Computed values

Task: estimate the r²SCAN result for manganese thiochromite (MnCr$_2$S$_4$) in C2/m.
Answer: pressure derivative of the highest mode frequency 4.7 cm-1/GPa, −d ln ω$_{max}$/d ln V 0.89, minimum of −∂ln ω$_i$/∂ln V over modes with ω$_i$ ≥ 50 cm-1 0.1 and elastic bulk modulus 70 GPa

Task: estimate the r²SCAN result for TiMo$_2$AlC$_2$ MAX phase.
Answer: pressure derivative of the highest mode frequency 3.9 cm-1/GPa, −d ln ω$_{max}$/d ln V 1.26, minimum of −∂ln ω$_i$/∂ln V over modes with ω$_i$ ≥ 50 cm-1 1.1 and elastic bulk modulus 232 GPa

Task: estimate the r²SCAN result for Cu$_2$FeGeSe$_4$ in I-42m.
Answer: pressure derivative of the highest mode frequency 4.3 cm-1/GPa, −d ln ω$_{max}$/d ln V 1.13, minimum of −∂ln ω$_i$/∂ln V over modes with ω$_i$ ≥ 50 cm-1 -1.3 and elastic bulk modulus 68 GPa

Task: estimate the r²SCAN result for α-Sr$_2$GeN$_2$.
Answer: pressure derivative of the highest mode frequency 5.6 cm-1/GPa, −d ln ω$_{max}$/d ln V 0.58, minimum of −∂ln ω$_i$/∂ln V over modes with ω$_i$ ≥ 50 cm-1 0.1 and elastic bulk modulus 68 GPa

Task: estimate the r²SCAN result for 3R-silver gallium oxide.
Answer: pressure derivative of the highest mode frequency 5.4 cm-1/GPa, −d ln ω$_{max}$/d ln V 1.27, minimum of −∂ln ω$_i$/∂ln V over modes with ω$_i$ ≥ 50 cm-1 -1.0 and elastic bulk modulus 157 GPa
Experimentally, AgGaO2 (R-3m) has a bulk modulus of 169 GPa (3-layer polytype, powder, synchrotron XRD to 9.7 GPa).

Q: What does r²SCAN give for AgPdF$_6$ in P-1?
A: The pressure derivative of the highest mode frequency is 6.1 cm-1/GPa, the −d ln ω$_{max}$/d ln V is 0.35, the minimum of −∂ln ω$_i$/∂ln V over modes with ω$_i$ ≥ 50 cm-1 is -0.8 and the elastic bulk modulus is 35 GPa.

Q: What does r2SCAN+rVV10 give for palladium ditelluride (PdTe$_2$) in P-3m1?
A: The pressure derivative of the highest mode frequency is 2.5 cm-1/GPa, the −d ln ω$_{max}$/d ln V is 0.79 and the elastic bulk modulus is 59 GPa.
In the lab, it shows a bulk modulus of 62.9 GPa (trigonal layered CdI2-type, powder, 300 K, high-pressure XRD).

Task: estimate the r²SCAN result for Zr$_2$Sb in I4/mmm.
Answer: pressure derivative of the highest mode frequency 2.5 cm-1/GPa, −d ln ω$_{max}$/d ln V 1.09, minimum of −∂ln ω$_i$/∂ln V over modes with ω$_i$ ≥ 50 cm-1 1.09 and elastic bulk modulus 113 GPa

Task: estimate the r²SCAN result for mcbirneyite (copper(II) orthovanadate).
Answer: pressure derivative of the highest mode frequency 4.0 cm-1/GPa, −d ln ω$_{max}$/d ln V 0.21 and elastic bulk modulus 48 GPa
Experiment gives it a bulk modulus of 52 GPa (high-pressure synchrotron X-ray diffraction).

Q: What does r²SCAN give for Ca$_2$BiO$_2$(AsO$_4$) in Cmc2$_1$?
A: The pressure derivative of the highest mode frequency is 4.3 cm-1/GPa, the −d ln ω$_{max}$/d ln V is 0.34 and the elastic bulk modulus is 66 GPa.

Task: estimate the r²SCAN result for TiPdGe in P-62m.
Answer: pressure derivative of the highest mode frequency 3.1 cm-1/GPa, −d ln ω$_{max}$/d ln V 1.97, minimum of −∂ln ω$_i$/∂ln V over modes with ω$_i$ ≥ 50 cm-1 1.7 and elastic bulk modulus 162 GPa

Task: estimate the r²SCAN result for Ca$_2$Pt$_3$Al$_9$ in Cmcm.
Answer: pressure derivative of the highest mode frequency 5.2 cm-1/GPa, −d ln ω$_{max}$/d ln V 1.48, minimum of −∂ln ω$_i$/∂ln V over modes with ω$_i$ ≥ 50 cm-1 0.97 and elastic bulk modulus 116 GPa

Q: What does r²SCAN give for EuZnSbF in P4/nmm?
A: The pressure derivative of the highest mode frequency is 5.8 cm-1/GPa, the −d ln ω$_{max}$/d ln V is 1.17, the minimum of −∂ln ω$_i$/∂ln V over modes with ω$_i$ ≥ 50 cm-1 is 0.8 and the elastic bulk modulus is 51 GPa.

Q: What does r²SCAN give for delafossite CuAlO2 in R-3m?
A: The pressure derivative of the highest mode frequency is 4.7 cm-1/GPa, the −d ln ω$_{max}$/d ln V is 1.09, the minimum of −∂ln ω$_i$/∂ln V over modes with ω$_i$ ≥ 50 cm-1 is -0.5 and the elastic bulk modulus is 181 GPa.
In experiments on it, the bulk modulus is 200 GPa (high-pressure X-ray diffraction).

Task: estimate the r2SCAN+U result for manganochromite (manganese chromite).
Answer: pressure derivative of the highest mode frequency 4.3 cm-1/GPa, −d ln ω$_{max}$/d ln V 1.18, minimum of −∂ln ω$_i$/∂ln V over modes with ω$_i$ ≥ 50 cm-1 -0.59 and elastic bulk modulus 187 GPa
As measured, MnCr2O4 (Fd-3m) has a bulk modulus of 199.2 GPa (powder, synchrotron XRD in diamond-anvil cell to 9 GPa).

Q: What does r²SCAN give for rubidium dichromate (Rb$_2$Cr$_2$O$_7$) in C2/c?
A: The pressure derivative of the highest mode frequency is 6.3 cm-1/GPa, the −d ln ω$_{max}$/d ln V is 0.12, the minimum of −∂ln ω$_i$/∂ln V over modes with ω$_i$ ≥ 50 cm-1 is -0.26 and the elastic bulk modulus is 19 GPa.

Task: estimate the r²SCAN result for chalcopyrite CuInSe2 in I-42d.
Answer: pressure derivative of the highest mode frequency 5.8 cm-1/GPa, −d ln ω$_{max}$/d ln V 1.69, minimum of −∂ln ω$_i$/∂ln V over modes with ω$_i$ ≥ 50 cm-1 -1.6 and elastic bulk modulus 61 GPa
Experiment gives CuInSe2 (I-42d) a bulk modulus of 62 GPa (chalcopyrite).

Task: estimate the r²SCAN result for Sr2P2O7 in Pnma.
Answer: pressure derivative of the highest mode frequency 5.9 cm-1/GPa, −d ln ω$_{max}$/d ln V 0.34, minimum of −∂ln ω$_i$/∂ln V over modes with ω$_i$ ≥ 50 cm-1 0.0 and elastic bulk modulus 68 GPa

Task: estimate the r2SCAN+rVV10 result for I-copper tungsten sulfide in I-42m.
Answer: pressure derivative of the highest mode frequency 2.6 cm-1/GPa, −d ln ω$_{max}$/d ln V 0.14, minimum of −∂ln ω$_i$/∂ln V over modes with ω$_i$ ≥ 50 cm-1 -0.2 and elastic bulk modulus 25 GPa

Task: estimate the r²SCAN result for CaBi$_2$O$_6$ in P-31m.
Answer: pressure derivative of the highest mode frequency 6.1 cm-1/GPa, −d ln ω$_{max}$/d ln V 0.86, minimum of −∂ln ω$_i$/∂ln V over modes with ω$_i$ ≥ 50 cm-1 -1.6 and elastic bulk modulus 81 GPa

Task: estimate the r²SCAN result for Cr2AlB2 in Cmmm.
Answer: pressure derivative of the highest mode frequency 4.5 cm-1/GPa, −d ln ω$_{max}$/d ln V 1.05, minimum of −∂ln ω$_i$/∂ln V over modes with ω$_i$ ≥ 50 cm-1 1.05 and elastic bulk modulus 205 GPa

Task: estimate the r2SCAN+rVV10 result for platinum diselenide (PtSe$_2$) in R-3m.
Answer: pressure derivative of the highest mode frequency 0.9 cm-1/GPa, −d ln ω$_{max}$/d ln V 0.12, minimum of −∂ln ω$_i$/∂ln V over modes with ω$_i$ ≥ 50 cm-1 0.12 and elastic bulk modulus 32 GPa

Q: What does r2SCAN+rVV10 give for trigonal GST-225?
A: The pressure derivative of the highest mode frequency is 1.4 cm-1/GPa, the −d ln ω$_{max}$/d ln V is 0.21, the minimum of −∂ln ω$_i$/∂ln V over modes with ω$_i$ ≥ 50 cm-1 is 0.0 and the elastic bulk modulus is 29 GPa.
Experiment gives Ge2Sb2Te5 (P-3m1) a bulk modulus of 44 GPa (trigonal, 298 K, Birch-Murnaghan fit, K' fixed at 4, high-pressure X-ray diffraction).

Task: estimate the r²SCAN result for brenkite (Ca$_2$(CO$_3$)F$_2$).
Answer: pressure derivative of the highest mode frequency 6.4 cm-1/GPa, −d ln ω$_{max}$/d ln V 0.31 and elastic bulk modulus 75 GPa

Q: What does r²SCAN give for BiVO4 in Pbcn?
A: The pressure derivative of the highest mode frequency is -2.5 cm-1/GPa, the −d ln ω$_{max}$/d ln V is -0.24 and the elastic bulk modulus is 87 GPa.
Experimentally, BiVO4 (C2/c) has a bulk modulus of 150 GPa.

Q: What does r²SCAN give for Zr$_2$InC MAX phase?
A: The pressure derivative of the highest mode frequency is 4.7 cm-1/GPa, the −d ln ω$_{max}$/d ln V is 1.04, the minimum of −∂ln ω$_i$/∂ln V over modes with ω$_i$ ≥ 50 cm-1 is 0.9 and the elastic bulk modulus is 126 GPa.
Experiment gives it a bulk modulus of 127 GPa (211 MAX phase, hexagonal, powder, high-pressure XRD in DAC).

Q: What does r²SCAN give for MnB4 in Pnnm?
A: The pressure derivative of the highest mode frequency is 3.7 cm-1/GPa, the −d ln ω$_{max}$/d ln V is 1.04, the minimum of −∂ln ω$_i$/∂ln V over modes with ω$_i$ ≥ 50 cm-1 is 0.61 and the elastic bulk modulus is 273 GPa.
In the lab, MnB4 (monoclinic, Peierls-distorted, P21/c) shows a bulk modulus of 254 GPa (synchrotron powder X-ray diffraction in diamond anvil cell).

Q: What does r²SCAN give for Ga$_2$Ti$_7$O$_6$ in C2/m?
A: The pressure derivative of the highest mode frequency is 4.8 cm-1/GPa, the −d ln ω$_{max}$/d ln V is 1.25, the minimum of −∂ln ω$_i$/∂ln V over modes with ω$_i$ ≥ 50 cm-1 is 1.0 and the elastic bulk modulus is 179 GPa.

Q: What does r²SCAN give for Lu$_2$ZrO$_5$ in Cmcm?
A: The pressure derivative of the highest mode frequency is 5.9 cm-1/GPa, the −d ln ω$_{max}$/d ln V is 1.31, the minimum of −∂ln ω$_i$/∂ln V over modes with ω$_i$ ≥ 50 cm-1 is -5.1 and the elastic bulk modulus is 159 GPa.

Task: estimate the r²SCAN result for YHg in Pm-3m.
Answer: pressure derivative of the highest mode frequency 3.7 cm-1/GPa, −d ln ω$_{max}$/d ln V 2.80, minimum of −∂ln ω$_i$/∂ln V over modes with ω$_i$ ≥ 50 cm-1 2.8 and elastic bulk modulus 73 GPa

Q: What does r2SCAN+U give for Mg$_2$VO$_4$ in I4$_1$/amd?
A: The pressure derivative of the highest mode frequency is 5.0 cm-1/GPa, the −d ln ω$_{max}$/d ln V is 1.09, the minimum of −∂ln ω$_i$/∂ln V over modes with ω$_i$ ≥ 50 cm-1 is -0.7 and the elastic bulk modulus is 169 GPa.

Task: estimate the r²SCAN result for Ba$_5$PN$_5$ in C2/m.
Answer: pressure derivative of the highest mode frequency 13.5 cm-1/GPa, −d ln ω$_{max}$/d ln V 0.55, minimum of −∂ln ω$_i$/∂ln V over modes with ω$_i$ ≥ 50 cm-1 0.08 and elastic bulk modulus 33 GPa